First-principles data

Compound	Symmetry	Case	Theory	Remark	Result	lab value
(101̄2)-oriented Ho₃CuGeS₇ surface	P6₃, no. 173	-	r2SCAN	-	surface energy per unit area 0.77 J/m²	-
ErZnAsO	P4/nmm, no. 129	-	Boltzmann equation in r2SCAN+rVV10	-	relative coherence contribution to the lattice thermal conductivity at 300 K (BTE, r2SCAN) 2.35 %; κ_L,max/κ_L,min at 300 K (r2SCAN, BTE) 2.52; lowest directional κ_L at 300 K (r2SCAN, phonon BTE) 3.02 W/m·K; r2SCAN BTE mode-averaged phonon linewidth normalized by frequency at 300 K 2.26 %; average lattice thermal conductivity at 300 K (r2SCAN+rVV10) 6.1 W/m·K	-
LaV₃O₉	P2₁/m, no. 11	element: O, site: O5	BSE on r2SCAN	-	BSE depth of the lowest-energy O K-edge XAS peak below the CBM 2.8 eV; linear dichroism in O K-edge XAS 4.89 Mb	-
Cu₂HgSiTe₂Se₂	C2, no. 5	-	r2SCAN+rVV10	-	crystallographic density D_x 6.44 g/cm^3; E_hull (compound itself excluded from the hull) 31 meV/atom; cohesive energy 3.25 eV atom⁻¹	-
NbSiO₄	I4₁/amd, no. 141	-	Boltzmann equation in r2SCAN	without scattering by spins	κ_L,max/κ_L,min at 300 K (r2SCAN, BTE) 1.56; lowest directional κ_L at 300 K (r2SCAN, phonon BTE) 17.94 W/m·K; r2SCAN direction-averaged lattice thermal conductivity κ_L at 300 K 21.27 W/m·K	-
ε-dititanium nitride	-	without spin polarization	r2SCAN	-	E_form -1.46 eV atom⁻¹	Ti2N (P42/mnm): formation enthalpy = -1.373 eV/atom (handbook value quoted as experimental)
BaPd₂S₄	P2₁/m, no. 11	-	HSE06	-	net spin moment 0.00 Bohr magnetons per atom	-
Sc₃TeI₇	P3m1, no. 156	-	r2SCAN+rVV10	-	net spin moment 0.00 Bohr magnetons per atom	-
dolomite-type SrSn(BO₃)₂	-	-	HSE06	-	HSE06 lattice thermal conductivity along the most conductive direction at 300 K 8.93 W/m·K	-
La7GeP5	Cmcm	element: H	r2SCAN+rVV10	-	mean binding energy of hydrogen atoms in the host's interstices 1.16 eV; volume increase of the H-filled structure relative to the unfilled host 0.4 %; hydrogen uptake in atoms per formula unit 1	-
Ho₂CCl₂	R3̄m, no. 166	-	HSE06	4f levels left out	calculated smallest direct gap 1.65 eV	-
Sr2GaTaO6	I4/m	-	HSE06, on the structure from r2SCANh	-	ion-clamped dielectric constant from the HSE06 hybrid functional 3.98	-
CuAg₈	I4/mmm, no. 139	-	r2SCAN	-	calculated energy gap 0.00 eV	-
Li₄SrPt	Pmma, no. 51	-	r2SCAN	-	crystallographic density D_x 3.84 g/cm^3; E_hull (compound itself excluded from the hull) 53 meV/atom; cohesive energy 2.59 eV atom⁻¹; density of states at the Fermi level 0.41 per eV per atom	-
Sm₃(BO₃)S₃	P1̄, no. 2	-	r2SCAN	-	crystallographic density D_x 5.79 g/cm^3; E_hull (compound itself excluded from the hull) -5 meV/atom	-
BT4	Pmmn, no. 59	-	Boltzmann equation in the hybrid HSE06	-	relative coherence contribution to the lattice thermal conductivity at 300 K (BTE, HSE06) 31.85 %; κ_L anisotropy (max/min) at 300 K from the HSE06 phonon BTE 2.18; phonon thermal conductivity κ_ph at 300 K in the direction of poorest heat conduction, calculated with HSE06 1.54 W/m·K; mode-averaged relative phonon linewidth ⟨Γ/ω⟩ (HSE06 + BTE, 300 K) 4.42 %; direction-averaged lattice thermal conductivity κ_lat at 300 K from the HSE06 phonon BTE 2.27 W/m·K	thermal conductivity = 0.02 W/(cm K) (ceramic, 298 K)
Cu₃SiTe₄	I4̄2m, no. 121	-	r2SCAN	-	calculated energy gap 0.00 eV	-
dysprosium monophosphide	Fm3̄m, no. 225	-	r2SCAN+rVV10	-	crystallographic density D_x 7.14 g/cm^3; E_hull (compound itself excluded from the hull) -273 meV/atom; density of states at the Fermi level 0.08 per eV per atom	density = 7.107 g/cm³ (X-ray)
aluminium monoselenide	P6₃/mmc, no. 194	-	r2SCAN	-	E_form -0.84 eV atom⁻¹	-
(113̄)-oriented Zn₂TeS surface	Cm, no. 8	-	r2SCAN	-	surface energy per unit area 0.36 J/m²	-
SrNb₂O₃(PO₄)₂	R3̄c, no. 167	-	HSE06	-	calculated energy gap 3.95 eV	-
NaLiMgS₂	P3m1, no. 156	-	full matrix elements in PBEsol, on HSE06's bands	-	hole mobility μ_h (full matrix elements) 4 cm²/Vs	-
Ti₂InN MAX phase	-	-	r2SCAN+rVV10	-	volume 14.2 Å3/atom	-
Ca2Pt8Si	Amm2	-	r2SCAN	-	volume 18.1 Å3/atom	-
YZrN	P6̄m2, no. 187	-	r2SCAN, for the best-conducting or the mean polarisation	above a zero of ε1 at 0.29 eV that is too damped to count	energy ħω_pl of the lowest plasma resonance (highest-conductivity or mean polarisation) 13.40 eV	-
Rb₂Zn₃O₄	C2/c, no. 15	-	r2SCAN	-	net spin moment 0.00 Bohr magnetons per atom	-
Y3GaS2	Immm	-	HSE06	-	net spin moment 0.00 Bohr magnetons per atom	-
chalcopyrite ZnSiAs2	I-42d	carriers: electrons, per-atom: 0.1	PBEsol	-	SC transition temperature (electron-doped, 0.1 e⁻/atom) 6.3 K; T_c (anisotropic, 0.1 e⁻/atom doping) 6.4 K; λ_ep (electron-doped, 0.1 e⁻/atom) 0.94; ω_log at an electron doping of 0.1 e/atom 8.9 meV	-
vanadium(IV) oxide(M1)	P2₁/c, no. 14	-	PBEsol+U	-	optical dielectric constant 11.05; min. optical phonon freq. (Γ point) -85 cm⁻¹; highest Γ-point phonon frequency including LO–TO splitting 801 cm⁻¹	electronic permittivity = 12 (295 K, infrared micro-transmission)
TlAs3O8	P-3	-	HSEsol	-	calculated smallest direct gap 4.88 eV; calculated E_gap with SO coupling 3.84 eV; crystallographic density D_x 5.32 g/cm^3; E_hull (compound itself excluded from the hull) 25 meV/atom	-
K2SiAs2	Ibam	(110) surface	r2SCAN	-	surface energy per unit area 0.25 J/m²	-
gadolinium monotelluride	Fm3̄m, no. 225	-	r2SCAN	-	E_form -1.56 eV atom⁻¹	-